BaAg₂AlSe₄ in I4̄2m by r²SCAN+SOC => density of states within about 0.2 eV of the Fermi level 0.377 states/eV per atom
Zr₂TiCo₂Si₃ in Cmc2₁, +2% biaxial strain parallel to (001), zero out-of-plane strain by r2SCAN meta-GGA => density of states within about 0.4 eV of the Fermi level 0.755 states/eV per atom, energy relative to the unstrained cell 14.67 meV/atom, mean in-plane stress, positive in tension 7.564 GPa
Fe₁₃Ge₃ in Pm3̄m by HSE06 hybrid DFT => magnetic moment 2.2 μB per atom
PdPt₆ in C2/m by PET-OMat-S (machine-learned potential) => volume 16 Å³ per atom
ordered AlTe₀.₅Se₀.₂₅S₀.₂₅ in R3m by PET-OMAD-S+D3(BJ) (machine-learned potential) => bulk modulus 36 GPa
InBiS₂ in R3̄m, (0001) plane strained biaxially by +0.8% by WC => volume 26 Å³ per atom
Sr₃WO₆ in Fm3̄m, P = 3 GPa by DFT-LDA (remark: doubtful) => hole mass (harmonic mean over directions) 1.625 m_e
LuNi₅ in P6/mmm by SevenNet-0 (machine-learned potential) => volume 13 Å³ per atom; vs observed: volume 13.39 Å³/atom (diffraction)